DFT results

ordered Na0.5Cs0.5SrCl3 [R3] | vdW-DF2 | formation energy: -2.55 eV per atom
scheelite SrWO4 [I41/a] | r2SCAN meta-GGA | formation energy: -2.89 eV per atom; vs expt.: formation enthalpy = -398.3 kcal/mol, or -2.879 eV/atom (298 K)
Mg3PCl3 [Pm-3m] | r2SCAN meta-GGA | Poisson's ratio (Hill average): 0.222 | longitudinal speed of sound in a polycrystal: 6.713 km/s | transverse speed of sound in a polycrystal: 4.013 km/s | elastic Debye temperature: 486.3 K
In2Ga5As7 [I-4m2] | GGA-PBEsol | volume: 24.2 Å³ per atom
ordered Mg0.25Hg0.75S0.5Se0.5 [R3m] | HSE06 hybrid DFT | density of states within about 0.2 eV of the Fermi level: 0.239 states/eV per atom
Ruddlesden-Popper Ba2ZrO4 [I4/mmm], -1.5% biaxial strain in the (001) plane | HSE06 hybrid DFT | volume: 16.5 Å³ per atom; vs expt.: unstrained Ba2ZrO4 (I4/mmm): volume = 17.16 Å³/atom (diffraction)
Nb2TiMo [Cmm2], on the lattice of Nb2WMo | r2SCAN meta-GGA | mean distance to the nearest neighbour: 2.719 Å | mean distance from the Ti site to its 14 nearest neighbours: 2.962 Å
ordered Zr1.5Ti0.5PSe2 [Pm] | rVV10 | calculated band gap: 0.00 eV
CdIn2GeSb3As [Cm] | GGA-PBEsol | mean distance from As to its 4 nearest neighbours: 2.607 Å | mean distance from Sb to its 4 nearest neighbours: 2.769 Å
Lu3AlC2F4 [Cm] | GGA-PBEsol (remark: doubtful) | hole mass (harmonic mean over directions): 0.946 m_e
YHfNbO6 [P-31c] | r2SCAN meta-GGA (remark: doubtful: two programs disagree under PBEsol) | hole mass (harmonic mean over directions): 2.186 m_e
Al2Si2S5O [Cm] | GGA-PBEsol | static dielectric constant: 11.7
YTa2Si2C [P4/mmm] | HSE06 hybrid DFT | calculated band gap: 0.00 eV
NiAs-type TiS, +4.5% shear strain between [11-20] and [1-100] | HSE06 hybrid DFT | lowest optical phonon at the zone centre (negative if imaginary): 251.7 cm⁻¹
CuS [P63mc], +2.4% biaxial strain in the (0001) plane | r2SCAN+D3(BJ)-ATM | calculated band gap: 0.00 eV
Ru4Al3Si [Pmmm] | HSE06 hybrid DFT | formation energy: -0.89 eV per atom
LuAuSSe [R-3m], on the lattice of LuAgSSe | HSE06 hybrid DFT | calculated band gap: 1.64 eV
ordered Sc0.25Ga0.25Al0.5N [R3m], +1.5% biaxial strain in the (0001) plane | GGA-PBEsol | volume: 11.9 Å³ per atom
Au3Ag2 [C2/m] | r2SCAN meta-GGA | shortest distance from Ag to its first shell of neighbours: 2.894 Å | longest distance from Ag to its first shell of neighbours: 2.927 Å
MnPSe4 [P-1] | r2SCAN meta-GGA | density of states within about 0.4 eV of the Fermi level: 0.278 states/eV per atom | spin polarisation near the Fermi level: 10.22 % | largest spin moment on one atom: 3.006 μB
InSn [P4/mmm], at 3 GPa | optB88-vdW (remark: without LO-TO splitting) | highest zone-center phonon: 97 cm⁻¹
Nb6InBi [Pm-3] | rev-vdW-DF2 | density of states within about 0.4 eV of the Fermi level: 1.166 states/eV per atom | highest zone-centre vibration of the computed cell: 194.9 cm⁻¹
NbMoN [P31m] | r2SCAN meta-GGA | resistivity from phonons at 300 K (in the basal plane): 83.95 μΩ cm | resistivity from phonons at 300 K (along c): 56.27 μΩ cm | electron-phonon coupling constant λ: 0.766 | electrons' mean free path at 300 K: 2.257 nm
CaLaRhPt [Amm2], on the lattice of CaLaRhNi | GGA-PBEsol (remark: without LO-TO splitting) | highest zone-center phonon: 205 cm⁻¹
Na2H6GeO6 [R-3] | r2SCAN0 | calculated smallest direct gap: 7.368 eV
Li5PS [P4/mmm], +0.8% uniaxial strain along [001] | r2SCAN meta-GGA | lowest optical phonon at the zone centre (negative if imaginary): 163.5 cm⁻¹ | mean electronic relative permittivity: 5.188 | long-wavelength refractive index (mean over directions): 2.278 | birefringence (extraordinary less ordinary index): -0.014
ordered CsSr0.5Ca0.5Br3 [Fm-3m] | r2SCAN meta-GGA | electron effective mass: 0.36 electron masses
WTiSiGe3 [Amm2] | PET-OMAD-S (machine-learned potential) | formation energy: -0.26 eV per atom
c-Zr3N4 [I-43d], +2% biaxial strain in the (001) plane, other dimensions held | GGA-PBEsol | calculated smallest direct gap: 0.508 eV; vs expt.: unstrained Zr3N4 (cubic Th3P4 type, I-43d): band gap = 1.6 eV (direct; spectroscopy combined with theory, soft X-ray spectroscopy)
RbVCl6 [F-43m] | GGA-PBEsol | shear modulus (Hill average): 2.72 GPa | Young's modulus (Hill average): 7.34 GPa | elastic constant C11: 10.26 GPa | elastic constant C12: 7.11 GPa | elastic constant C44: 3.92 GPa
Al3W2V [P4/mmm] | r2SCAN meta-GGA | lowest optical phonon at the zone centre (negative if imaginary): 107.7 cm⁻¹
PbCdSnS3 [P3m1] | r2SCAN meta-GGA | lowest optical phonon at the zone centre (negative if imaginary): 40.53 cm⁻¹